According to PBEsol, Ti2GaN (P63/mmc) has a formation enthalpy of -1.34 eV/atom. According to HSE06, magnesium telluride (F-43m, no. 216) has a theoretical Eg (direct) of 3.27 eV, a bandgap calculated with spin–orbit coupling (SOC) of 2.99 eV, a crystallographic density Dx of 3.73 g/cm³ and a decomposition energy (negative if stable) of -505 meV atom⁻¹. When it is measured, the band gap is 3.6 eV and the band gap is 3.67 eV (2 K). When MgTe (wurtzite, P63mc) is measured, the density is 3.85 g/cm³. According to r2SCAN, Ti6CrCo5 (Cmmm, no. 65) has a formation enthalpy of -0.32 eV/atom. At the r2SCAN level, changchengite (BiIrS) shows a volume per atom of 19.7 Å^3/atom. According to the study of adsorption in HSE06 (starting from r2SCAN's structures), the natisite-type Na2TiGeO5 (001) surface (remark: at this coverage) has a ΔE_ads(OH) at the HSE06 level of 2.671 eV. According to r2SCAN, Mg18Zn8MnO27 (R-3m, no. 166) has a formation enthalpy of -2.50 eV/atom. At the r2SCAN level, LiGaSe2 (I-42d) shows a formation enthalpy of -1.06 eV/atom. According to HSE06, LaGeSbO6 (P312, no. 149) has a total magnetic moment per atom of 0.00 Bohr magnetons per atom. According to r2SCAN, Br at an interstitial site (Br_{i}) in iridium(VI) oxide (R-3c, no. 167) (remark: with the framework broken) has an E_bind (single Br interstitial) of -2.83 eV. At the r2SCAN+rVV10 level, the Zr3AlO (100) surface (Pm-3m, no. 221) shows a surface energy per unit area of 1.52 J/m². According to r2SCAN, strontium lutetium oxide (Pnma, no. 62) has a formation enthalpy of -3.63 eV/atom. At the r2SCAN+rVV10 level, Ag2ZnSiO4 (Pc, no. 7) shows a crystallographic density Dx of 6.06 g/cm³, a decomposition energy (negative if stable) of 10 meV atom⁻¹ and an atomization energy per atom of 4.66 eV/atom. According to r2SCAN, perovskite gadolinium orthogallate has an elongation of the equilibrium morphology of 1.07, an ECS flatness of 1, a fraction of the Wulff shape covered by the predominant {hkl} family of 57 %, a weighted surface energy of the Wulff shape of 1.42 J/m², a ΔEf (5 nm particle) of -2.811 eV/atom and a particle sphericity from the Wulff construction of 0.931. At the r2SCAN level, YFe4Ge2 (Pnnm) shows a total magnetic moment per atom of 1.40 Bohr magnetons per atom. At the r2SCAN level, the YMgZn (30-31) surface (P-62m, no. 189) shows a surface energy per unit area of 1.25 J/m². At the r2SCAN+U, scaled to measurement level, Ca6GeO8 (Fm-3m, no. 225) shows a Mn²⁺ luminescence energy from r2SCAN+U of 1.94 eV. According to OFR2, MnRu3 (P63/mmc, no. 194) has a total magnetic moment per atom of 0.22 Bohr magnetons per atom. At the r2SCAN level, HoPdAs (Pnma, no. 62) shows a formation enthalpy of -1.32 eV/atom. At the r2SCANh level, La7ScTi8Sb8O48 (P312, no. 149) shows a formation enthalpy of -2.84 eV/atom. At the r2SCAN level, the (0001) surface of Rh4C (R-3m) shows a surface energy per unit area of 1.51 J/m². According to r2SCAN+rVV10, the (10-1) surface of PdTe7Se32 (P1) has a surface energy per unit area of 0.20 J/m². At the r2SCAN+rVV10 level, Bi5Se5S2 (C2/m) shows a K0 of 40 GPa. According to r2SCAN, Cu4Ag (P4/nmm, no. 129) has a volume per atom of 12.7 Å^3/atom. At the r2SCAN level, Lu16Zr15SnO56 (Cm, no. 8) shows a volume per atom of 15.8 Å^3/atom.